With M06-HF, we obtain for hexagonal InGaO3 [P63/mmc] a calculated smallest valence-to-conduction band gap at the same k-point of 11.69 eV. In the lab, InGaO3 (β-Ga2O3 type, C2/m) shows a band gap of 3.3 eV (approximate).
Calculations on cubic MnCo7 [Fm-3m] (at p = 9 GPa) with PBEsol yield a DOS within ~0.2 eV of E_F of 1.452 states/eV per atom, a degree of spin polarisation around E_F of -10.57 % and a max. atomic spin moment m_s of 1.632 Bohr magnetons.
With SevenNet-l3i5 (machine-learned potential), we obtain for orthorhombic TaCoNi2 [Amm2] an average volume per atom of 12.1 Å3/atom.
Calculations on Re3Pt [Pm-3m] with rMS-RPBEl yield a ΔE_f of -0.09 eV/atom.
Calculations on trigonal Pr2O2S [P-3m1] with HSE06 yield a total magnetic moment per atom of 0.80 μ_B/atom.
Calculations on triclinic C34H54Se2 [P-1] with HISS yield a calculated E_gap of 3.73 eV.
Calculations on Co3Pb [Cmcm] with LDA yield a total magnetic moment per atom of 0.96 μ_B/atom.
Calculations on tetragonal K3NiO2 [P42/mnm] (under biaxial strain of -1% in the (110) plane) with PET-OMat-S (machine-learned potential) yield a strain energy of 0.895 meV per atom and an average in-plane stress (tensile positive) of -0.668 GPa.
With DD-RSH-CAM, we obtain for hexagonal MoSe2 [P-6m2] (at p = 1 GPa) a strong-absorption onset (α = 10 μm⁻¹) of 2.161 eV, a reflectance at 589 nm of 39.20 %, a RI at 589 nm of 4.321, an extinction coefficient k at 589 nm of 0.337, a RI at 193 nm of 1.865 and an extinction coefficient k at 193 nm of 2.457. Experiment gives MoSe2 (P63/mmc) at ambient pressure a refractive index of 4.22.
Calculations on orthorhombic Zr4Ti2BSb2 [Amm2] ((100) plane strained biaxially by +2%, remaining dimensions unchanged) with r²SCAN yield a DOS within ~0.2 eV of E_F of 0.383 states/eV per atom, a strain energy of 13.96 meV per atom and an average in-plane stress (tensile positive) of 5.527 GPa.
Calculations on tetragonal Co2PdGeSi2 [P4/mmm] (at p = 12 GPa) with PBEsol yield a total magnetic moment per atom of 0.15 μ_B/atom.
With r²SCAN, we obtain for tetragonal In2GaAl2N5 [I-4m2] an electron effective mass m* of 0.19 m_0.
Calculations on rhombohedral Bi2Sb2Se3Te3 [R3m] (ordered R3m structure with 0% unlike-atom pairs) with PET-OMat-S (machine-learned potential) (remark: doubtful: it includes the strain energy of another functional's geometry) yield a ΔE_f of -0.24 eV/atom.
With PET-MAD-S 1.6 (machine-learned potential), we obtain for TaMo6 [R-3m] an average volume per atom of 16.0 Å3/atom.
With PET-OMat-S (machine-learned potential), we obtain for cubic ZrAgZn2 [Fm-3m] a Hill shear modulus of 39.27 GPa, an E_VRH of 104.4 GPa, a C11 of 137.3 GPa, a C12 of 84.11 GPa, a C44 of 50.99 GPa and a Hill-averaged Poisson ratio of 0.329.
Calculations on rhombohedral Li7TaO6 [R3] (applied [11-20]–[1-100] shear of +3%) with LMBJ (remark: doubtful) yield a m_h* (harmonic average over directions) of 1.924 m_0.
Calculations on CsMnCoCl6 [P312] with HSE06 yield an average volume per atom of 29.9 Å3/atom.
With HSE06+D3, we obtain for triclinic C2H7N3O2 [P-1] an average volume per atom of 7.8 Å3/atom. When it is measured, the volume is 7.98 Å³/atom (293 K, diffraction).
Calculations on rhombohedral BaPb3 [R-3m] with PBEsol yield a calculated E_gap of 0.00 eV. Measurements on it find a band gap of 0 eV (a metal, no gap).
Calculations on tetragonal HgMn6Te7 [I-4m2] with MACE-MPA-0 (machine-learned potential) yield a Hill shear modulus of 12.22 GPa, an E_VRH of 33.18 GPa, a C11 of 59.30 GPa, a C12 of 24.18 GPa, a C13 of 33.59 GPa and a C33 of 47.95 GPa.
Calculations on rhombohedral Cu3AuS2 [R32] (+3% [0001] uniaxial strain) with evGW0@PBEsol (remark: doubtful: the step to a band edge, which was taken from another method's bands, may not hold here) yield a calculated E_gap of 1.65 eV.
Calculations on monoclinic RuMo3 [P21/m] (at p = 12 GPa) with rev-vdW-DF2 yield a DOS within ~0.2 eV of E_F of 0.929 states/eV per atom.
Calculations on TiV5C4 [P4/m] with HSE06 yield a ΔE_f of -0.49 eV/atom.
Calculations on trigonal PbBeZn2S4 [P3m1] with GLLB-SC yield an electron effective mass m* of 1.21 m_0.